DFT results

With r2SCAN+D3(BJ), we obtain for a nanosheet of hexagonal SnSSe [P6_3mc] (1-layer) (remark: doubtful) an E_vac − E_CBM of 5.33 eV.
With r²SCAN, we obtain for the (010) surface plane of orthorhombic bismuth selenoiodide (BiSeI) [Pnma] (4.2 Å thick film) an E_vac − E_CBM of 3.96 eV. In the lab, BiSeI (Pnma) shows an electron affinity of 4.1 eV (film, UPS ionisation energy minus the measured optical gap).
With GGA-PBEsol, we obtain for a Ta-for-Nb substitution (Ta_{Nb}) in a sheet of NbReS4 (16.7% Ta doping) an E_vac − E_CBM of 4.40 eV.
Calculations on the (110) surface plane of tetragonal ordered Sc0.6Al0.4N [I4/mmm] (6.5 Å thick film) with GGA-PBE yield an E_vac − E_CBM of 2.62 eV.
Calculations on the (001) surface plane of clinoenstatite-type magnesium metagermanate (10.3 Å thick film) with GGA-PBE yield an E_vac − E_CBM of 4.44 eV.
With PBE0@PBE, we obtain for the (11-20) surface of ZrSiC2 [P63mc] (8.2 Å film) an E_vac − E_CBM of 2.05 eV.
With LDA, we obtain for a nanosheet of Sc2Sb2Se3STe2 (remark: doubtful) an E_vac − E_CBM of 5.03 eV.
With r²SCAN, we obtain for a nanosheet of Hf4Zr2Se11S an E_vac − E_CBM of 5.07 eV.